PET-OMat-S (machine-learned potential) run on W2MoSi6 (C222), +2.4% biaxial strain in the (100) plane, other dimensions held (remark: without LO-TO splitting) finished: highest phonon wavenumber at q = 0 (without LO–TO splitting) = 379 cm-1
SevenNet-0 (machine-learned potential) run on LaYAl2O6 (P4/mmm) (remark: without LO-TO splitting) finished: highest phonon wavenumber at q = 0 (without LO–TO splitting) = 784 cm-1
MACE-MPA-0 (machine-learned potential) run on In4PAs3 (R3m) (remark: without LO-TO splitting) finished: highest phonon wavenumber at q = 0 (without LO–TO splitting) = 302 cm-1
DFT-r2SCAN run on MnLi2N2 (P-3m1), [1-100] axis strained uniaxially by +1.5% (remark: without LO-TO splitting) finished: highest phonon wavenumber at q = 0 (without LO–TO splitting) = 681 cm-1
optB88-vdW run on ordered Rb0.5K0.5Au (Fm-3m), under 2 GPa pressure (remark: without LO-TO splitting) finished: highest phonon wavenumber at q = 0 (without LO–TO splitting) = 152 cm-1
DFT-r2SCAN run on In6PAs5 (P3m1), +1.2% biaxial strain in the (0001) plane (remark: without LO-TO splitting) finished: highest phonon wavenumber at q = 0 (without LO–TO splitting) = 312 cm-1
DFT-PBE run on rock-salt ScN (Fm-3m) (remark: without LO-TO splitting) finished: highest phonon wavenumber at q = 0 (without LO–TO splitting) = 289 cm-1; vs experimental value: ScN (Fm-3m): highest zone-centre phonon 340.7 cm⁻¹ (film, spectroscopic ellipsometry)
DFT-PBE run on calcite (CaCO3) (remark: without LO-TO splitting) finished: highest phonon wavenumber at q = 0 (without LO–TO splitting) = 1399 cm-1; vs experimental value: CaCO3 (calcite, R-3c): highest zone-centre phonon 1440 cm⁻¹ (powder, film, micro-Raman)
PET-OMat-S (machine-learned potential) run on SnGaMnCr3 (P4mm) (remark: without LO-TO splitting) finished: highest phonon wavenumber at q = 0 (without LO–TO splitting) = 316 cm-1
GFN1-xTB (tight binding) run on BN (P-6m2), under 0.5 GPa pressure (remark: without LO-TO splitting) finished: highest phonon wavenumber at q = 0 (without LO–TO splitting) = 1258 cm-1; vs experimental value: BN (hexagonal, AA' stacking, P63/mmc) at ambient pressure: highest zone-centre phonon 1367 cm⁻¹ (infrared spectroscopy)
SevenNet-l3i5 (machine-learned potential) run on D019 Ti3Ga (P63/mmc) (remark: without LO-TO splitting) finished: highest phonon wavenumber at q = 0 (without LO–TO splitting) = 254 cm-1
MACE-MPA-0 (machine-learned potential) run on CdSiNSb (P3m1) (remark: without LO-TO splitting) finished: highest phonon wavenumber at q = 0 (without LO–TO splitting) = 784 cm-1
PET-MAD-S 1.6 (machine-learned potential) run on InAlNSb (Cm) (remark: doubtful: it relaxed to a cell whose proportions differ from the given one's by over 8%; without LO-TO splitting) finished: highest phonon wavenumber at q = 0 (without LO–TO splitting) = 693 cm-1
PET-OMat-S (machine-learned potential) run on PtCo3Ge2Si2 (Pm) (remark: without LO-TO splitting) finished: highest phonon wavenumber at q = 0 (without LO–TO splitting) = 397 cm-1
optB88-vdW run on ordered SbTe0.5Se0.5 (R-3m) (remark: doubtful: it relaxed to a cell whose proportions differ from the given one's by over 8%; without LO-TO splitting) finished: highest phonon wavenumber at q = 0 (without LO–TO splitting) = 123 cm-1
PBE+D3(BJ) run on γ-GaSe (R3m), +1.5% biaxial strain in the (0001) plane (remark: without LO-TO splitting) finished: highest phonon wavenumber at q = 0 (without LO–TO splitting) = 303 cm-1; vs experimental value: unstrained GaSe (γ, R3m): highest zone-centre phonon 307.4 cm⁻¹ (single crystal, 298 K, A1 mode, Raman scattering)
DFT-r2SCAN run on ilmenite-type NbLiO3 (remark: without LO-TO splitting) finished: highest phonon wavenumber at q = 0 (without LO–TO splitting) = 790 cm-1; vs experimental value: highest zone-centre phonon 738 cm⁻¹ (powder, Raman scattering)
DFT (LDA) run on ordered PbS0.5Se0.5 (R-3m), under 4.5 GPa pressure (remark: without LO-TO splitting) finished: highest phonon wavenumber at q = 0 (without LO–TO splitting) = 216 cm-1
PBE+D3(BJ) run on ZnMg2Cl6 (C2/m) (remark: without LO-TO splitting) finished: highest phonon wavenumber at q = 0 (without LO–TO splitting) = 327 cm-1
revPBE+D3(BJ) run on SnPbPAs (R3m), with the lattice vectors of PbSnPSb (remark: without LO-TO splitting) finished: highest phonon wavenumber at q = 0 (without LO–TO splitting) = 352 cm-1
r2SCAN+D4 run on α′-InAg3, +1.6% (111) biaxial strain (remark: without LO-TO splitting) finished: highest phonon wavenumber at q = 0 (without LO–TO splitting) = 151 cm-1
PET-OMat-S (machine-learned potential) run on rhombohedral Sb (R-3m), +3.6% biaxial strain in the (0001) plane, other dimensions held (remark: without LO-TO splitting) finished: highest phonon wavenumber at q = 0 (without LO–TO splitting) = 142 cm-1; vs experimental value: unstrained Sb (R-3m): highest zone-centre phonon 155.8 cm⁻¹ (single crystal, 7 K, femtosecond pump-probe reflectivity)
SevenNet-l3i5 (machine-learned potential) run on Ga2Sc5N7 (C2/m) (remark: without LO-TO splitting) finished: highest phonon wavenumber at q = 0 (without LO–TO splitting) = 650 cm-1
PBE+D3(BJ) run on SnSSe (P-3m1), +1% (0001) biaxial strain (remark: without LO-TO splitting) finished: highest phonon wavenumber at q = 0 (without LO–TO splitting) = 314 cm-1